Calculated properties

ZrAg5O3 (P31m) | AM05 (remark: without LO-TO splitting) | top optical phonon: 668 cm-1
MgFe2SiP (I4mm) | SevenNet-l3i5 (machine-learned potential) | elastic constant C44: 39.55 GPa | Poisson's ratio (Hill average): 0.364 | longitudinal speed of sound in a polycrystal: 6.803 km/s | transverse speed of sound in a polycrystal: 3.143 km/s | elastic Debye temperature: 441.7 K
TiPtZn (P4mm) | SOGGA | volume: 14.5 Å³/atom
1T-HfSe2 | r²SCAN+D3(BJ) | computed band gap: 0.81 eV; vs measured: band gap 1.24 eV (300 K, transmittance and thermoreflectance)
ZnScGaS3Te (P1) | r²SCAN | hole mass (harmonic mean over directions): 1.598 m_e | highest zone-centre vibration of the computed cell: 354.0 cm⁻¹
Hf3Ta3Sn2 (R32) | mBEEF | volume: 19.4 Å³/atom
BaZnO2 (Cmcm), +3% biaxial strain in the (010) plane | N12-SX | computed smallest direct gap: 3.782 eV
LiHfIrGe (F-43m) | GGA-PBEsol | hole mass (harmonic mean over directions): 0.625 m_e | shear modulus (Hill average): 75.57 GPa | Young's modulus (Hill average): 196.9 GPa | elastic constant C11: 224.3 GPa | elastic constant C12: 137.2 GPa
HfTiBS (P-3m1) | r²SCAN+SOC | volume: 14.6 Å³/atom
wurtzite GaAs (P63mc), -1% biaxial strain in the (11-20) plane | GGA-PBEsol | energy relative to the unstrained cell: 2.333 meV/atom | mean in-plane stress, positive in tension: -1.549 GPa
LaYPd2 (Fm-3m), on the lattice of LaYAg2 | r²SCAN | mean distance to the nearest neighbour: 3.230 Å | mean distance from the Pd site to its 8 nearest neighbours: 3.230 Å
Nb6CuAg3 (Amm2) | r²SCAN+D3(BJ)-ATM | energy of formation: 0.11 eV/atom
Rb2CdO2 (Ibam) | HSE | mean electron mass: 0.36 m_e
Ag4TeSe (P4mm) | r²SCAN+D3(BJ) | energy of formation: -0.04 eV/atom
NaNiO2 (P21/c) | GGA-PBEsol | density of states within about 0.2 eV of the Fermi level: 0.198 states/eV per atom | spin polarisation near the Fermi level: 94.75 % | largest spin moment on one atom: 0.720 μB; vs measured: NaNiO2 (monoclinic Jahn-Teller distorted layered structure, C2/m): ordered moment 1 μB (powder, for Ni, neutron diffraction)
L12 Mn3Ge, +2% biaxial strain in the (001) plane | PBEsol+SOC | density of states within about 0.2 eV of the Fermi level: 1.173 states/eV per atom | largest spin moment on one atom: 2.388 μB | largest orbital moment on one atom, in size: 0.016 μB; vs measured: unstrained Mn3Ge (Pm-3m): ordered moment 0.87 μB (powder, for Mn, saturation magnetisation per Mn)
Pt2Ge (I4/mmm) | LAK | density of states within about 0.2 eV of the Fermi level: 0.256 states/eV per atom | mean Fermi velocity: 10.87 10⁵ m/s
GaAl7N4P4 (R3m) | HSE | computed smallest direct gap: 0.254 eV
SnAlSe (P4/nmm) | optPBE-vdW | density of states within about 0.2 eV of the Fermi level: 0.384 states/eV per atom
PdAl2 (Fm-3m) | GGA-PBEsol | density of states within about 0.2 eV of the Fermi level: 0.383 states/eV per atom | mean Fermi velocity: 10.65 10⁵ m/s
Hg2TeS (P-4m2) | SOGGA11 | volume: 33.6 Å³/atom
GaAl3N4 (P3m1) | GGA-PBEsol | computed smallest direct gap: 3.306 eV; vs measured: GaAl3N4 (alloy, P63mc): band gap 5.2 eV (film, doped, 295 K, photoluminescence)
Pt3Cd (Pm-3m) | PET-MAD-S 1.6 (machine-learned potential) | lowest optical phonon at the zone centre (negative if imaginary): 109.6 cm⁻¹
Ag6InSn (P-6m2) | MACE-MPA-0 (machine-learned potential) | elastic constant C44: 19.69 GPa | Poisson's ratio (Hill average): 0.361 | longitudinal speed of sound in a polycrystal: 3.077 km/s | transverse speed of sound in a polycrystal: 1.433 km/s | elastic Debye temperature: 179.3 K
Mn8FeCoGa2 (P-1) | GGA-PBEsol (remark: doubtful) | density of states within about 0.4 eV of the Fermi level: 1.014 states/eV per atom | spin polarisation near the Fermi level: -5.58 % | shear modulus (Hill average): 85.15 GPa | Young's modulus (Hill average): 222.3 GPa | highest zone-centre vibration of the computed cell: 299.7 cm⁻¹ | largest spin moment on one atom: 1.968 μB
In3AlSbP3 (Pmm2) | HSE | lowest optical phonon at the zone centre (negative if imaginary): 64.07 cm⁻¹
Al5P3AsSb (R3m) | GGA-PBEsol (remark: doubtful) | mean lattice thermal conductivity at 300 K: 22.26 W/(m K) | lattice thermal conductivity along the c axis at 300 K: 8.882 W/(m K) | mean lattice thermal conductivity at 300 K with a single isotope of each element: 22.36 W/(m K)
Sc2SiTe (R-3m), +2% biaxial strain in the (10-10) plane | v2-sregTM | density of states within about 0.2 eV of the Fermi level: 0.189 states/eV per atom | mean Fermi velocity: 5.220 10⁵ m/s
Ti2C (P42/mnm) | MS-B86bl | density of states within about 0.2 eV of the Fermi level: 0.631 states/eV per atom
WRhCu4 (F-43m) | r²SCAN | computed band gap: 0.00 eV
Pt3GeSi2 (Cm) | vdW-DF-cx | energy of formation: -0.33 eV/atom
CaGa2Se4 (P-42m) | DFT-LDA (remark: without LO-TO splitting) | top optical phonon: 282 cm-1